Computed values

Q: What does rVV10 give for C10H10Br6IN2P [C2/m]?
A: The computed min. direct gap is 0.242 eV.

Q: What does GW (G₀W₀@r2SCAN) give for Cd5 Hg2 S1 Te6 [Cm] (-1.2% biaxial strain in the (001) plane)?
A: The computed min. direct gap is 0.953 eV.

Q: What does HSE06 give for Al3 Au1 Ti4 [P4/mmm]?
A: The average DOS within approximately ±0.2 eV of the Fermi level is 0.622 states/eV per atom.

Q: What does LDA give for Al1 Co2 Si1 [Fm-3m] (spins ferromagnetic)?
A: The average volume per atom is 10.5 Å3/atom.

Task: estimate the PBEsol result for Ge1 Hg1 Te1 [Pmn2_1].
Answer: formation enthalpy 0.02 eV/atom

Task: estimate the B1WC result for C8H7ClO2Ru [P-1] (+1% biaxial strain in the (001) plane).
Answer: computed bandgap 3.95 eV

Task: estimate the TPSSh result for In3GaS4 [Cm] (+1% biaxial strain in the (100) plane).
Answer: computed bandgap 1.38 eV

Task: estimate the TM result for Fe3 Ir1 [P4/mmm] (+3.6% biaxial strain in the (001) plane).
Answer: magnetization M 2.26 μB/atom

Task: estimate the PBEsol result for Mo8 Ni2 Ta1 [C2/m].
Answer: average DOS within approximately ±0.4 eV of the Fermi level 0.977 states/eV per atom, Hill shear modulus 81.07 GPa, modulus of elasticity (Hill average) 219.9 GPa, Poisson's ratio (Hill) 0.356, polycrystalline longitudinal sound velocity 5.761 km s⁻¹ and transverse sound velocity vt of the polycrystalline aggregate 2.722 km s⁻¹

Experiment gives unstrained Cu2CdSiS4 (Pmn21) a volume of 19.24 Å³/atom (diffraction).
Task: estimate the r2SCAN result for wurtz-stannite Cu2CdSiS4 (+0.75% biaxial strain in the (010) plane).
Answer: average volume per atom 19.3 Å3/atom

Q: What does PET-MAD-S 1.6 (machine-learned potential) give for Fr2 H4 Ni1 [I4/mmm]?
A: The average volume per atom is 25.4 Å3/atom.

Q: What does PET-OMat-S (machine-learned potential) give for CdMoF6 [R-3] (+1.6% biaxial strain in the (0001) plane) (remark: doubtful: it relaxed to a cell whose proportions differ from the given one's by over 8%)?
A: The ΔE vs. the undeformed cell is 0.362 meV per atom and the average in-plane normal stress (+ tensile, − compressive) is 0.222 GPa.

Q: What does HSE06 give for 6H-Ba3SrTa2O9 (+2.4% biaxial strain in the (0001) plane)?
A: The computed min. direct gap is 5.587 eV, the ΔE vs. the undeformed cell is 9.733 meV per atom and the average in-plane normal stress (+ tensile, − compressive) is 3.881 GPa.

Task: estimate the LDA result for Hg3 S1 Te3 Zn1 [R3m].
Answer: average volume per atom 29.7 Å3/atom

Task: estimate the r2SCAN result for O3 Rh1 Sr1 [P6_3/mmc].
Answer: optical reflectance for 589 nm light 16.08 %, index of refraction at 589 nm 2.333, extinction coefficient at 589 nm 0.099 and index of refraction at 193 nm 1.427

Task: estimate the HSE06 result for L12 TaIr3 [Pm-3m].
Answer: formation enthalpy -0.87 eV/atom

Q: What does PET-OMat-S (machine-learned potential) give for Nb5TiC3N3 [P3m1]?
A: The bulk modulus K is 271 GPa.

Q: What does SevenNet-l3i5 (machine-learned potential) give for F6 Ni2 Pb1 [P-31m]?
A: The single-crystal elastic constant C44 is 32.15 GPa, the Poisson's ratio (Hill) is 0.346, the polycrystalline longitudinal sound velocity is 4.471 km s⁻¹, the transverse sound velocity vt of the polycrystalline aggregate is 2.167 km s⁻¹ and the Debye temperature derived from elastic moduli is 295.7 K.

Q: What does PBEsol give for Ir1 Pb2 [Fm-3m]?
A: The average DOS within approximately ±0.2 eV of the Fermi level is 0.402 states/eV per atom and the mean Fermi velocity ⟨vF⟩ is 7.622 10⁵ m/s.

Task: estimate the HSE06+D3 result for Ga2 Se1 Te1 [P6_3mc].
Answer: min. optical phonon freq. at Γ (imag. as negative) 15.32 cm⁻¹

Q: What does HSE06 give for Fe1 Ir1 Si2 Y1 [I-4m2]?
A: The min. optical phonon freq. at Γ (imag. as negative) is 151.9 cm⁻¹.

Task: estimate the PET-OMat-S (machine-learned potential) result for TaMoCo3Ni3 [Amm2] (remark: without LO-TO splitting).
Answer: maximum zone-center phonon frequency (no LO-TO splitting) 279 cm⁻¹

Q: What does PBEsol give for Al5 Cu2 [I4/mmm] (-0.75% biaxial strain in the (100) plane)?
A: The computed bandgap is 0.00 eV.

Q: What does PBEsol give for Ti3TaAl2C2 [P3m1] (+1.5% biaxial strain in the (10-10) plane)?
A: The average DOS within approximately ±0.2 eV of the Fermi level is 0.369 states/eV per atom, the ΔE vs. the undeformed cell is 6.601 meV per atom and the average in-plane normal stress (+ tensile, − compressive) is 5.091 GPa.